With DFT-LDA, we obtain for a sheet of In2SeS (R3m) (1 layer) a calculated E$_g$ (direct) of 1.688 eV.

Calculations on NaLiGe2Si2N6 (Cm) with r²SCAN+rVV10 yield a calculated largest energy gap near the Fermi level of 4.036 eV and a calculated electronic gap between occupied and empty levels of 4.036 eV.

With HSE06 hybrid DFT, we obtain for a nanosheet of CdI2-type SnSe$_2$ (layer count 1) a calculated E$_g$ (direct) of 1.803 eV. Measurements on bulk SnSe2 (P-3m1) find a smallest direct gap of 1.62 eV (optical measurement).

Calculations on Pb substituting for Ga (site 2 of 2) in InGa2Al3N6 (P1) (1 in 4) with DFT (PBE) yield a substitutional energy of 4.40 eV.